DFT results

| Crystal | Space group | System | Functional | Remark | Result | lab value |
|---|---|---|---|---|---|---|
| As3La4PPd2Pt2 | Cm | Cm-ordered | DFT-PBEsol | - | formation energy -1.31 eV per atom | - |
| HgSeSn | P3m1 | - | DFT-PBEsol | doubtful | lattice constant a 4.140 Å | - |
| AgBa2In2O6 | C2/m | - | DFT-r2SCAN | - | reflectance at 589 nm 14.10 %; refractive index at 589 nm 2.194; extinction coefficient at 589 nm 0.127; refractive index at 193 nm 1.881; extinction coefficient at 193 nm 0.614 | - |
| MnP | Pnma | - | SevenNet-l3i5 (machine-learned potential) | - | volume 12.0 Å³ per atom | volume 12.34 Å³/atom (diffraction) |
| CaCrO6SnSr | F-43m | - | DFT-r2SCAN | - | volume 12.1 Å³ per atom | - |
| AuPdV | Pmmm | +2% [001] uniaxial strain | HSEsol | - | calculated band gap 0.00 eV | - |
| uranium nitride chloride | P4/nmm | - | DFT-PBEsol | doubtful | density of states within about 0.2 eV of the Fermi level 1.728 states/eV per atom; spin polarisation near the Fermi level 98.57 % | - |
| ZrGa3 | I4/mmm | - | DFT-PBEsol | - | elastic Debye temperature 426.4 K | - |
| Co2Ta | I4/mmm | - | DFT-HSE06 | - | calculated band gap 0.00 eV | - |
| rhombohedral elemental sulfur | R-3 | at 1.5 GPa | DFT (LDA) | without LO-TO splitting | highest zone-center phonon 438 cm⁻¹ | S (R-3) at ambient pressure: highest zone-centre phonon 471 cm⁻¹ (183 K, Raman) |
| AgAl4Ba2Pd3 | P-4m2 | - | PET-OMAD-S (machine-learned potential) | - | volume 21.3 Å³ per atom | - |
| RbNiO6I | P312 | at 3 GPa | DFT-r2SCAN | doubtful | hole mass (harmonic mean over directions) 3.849 m_e | - |
| Mn2FePtNi2 | P3m1 | - | WC | - | magnetic moment 1.91 μB per atom | - |
| Ti4MoWNi2 | P4/mmm | - | SevenNet-l3i5 (machine-learned potential) | - | bulk modulus 176 GPa | - |
| FeO6Ti2Zn | R3 | - | DFT-HSE06 | - | largest spin moment on one atom 3.678 μB | - |
| Br5ClHf2 | Amm2 | - | HSE06+D3(BJ) | - | calculated smallest direct gap 0.969 eV | - |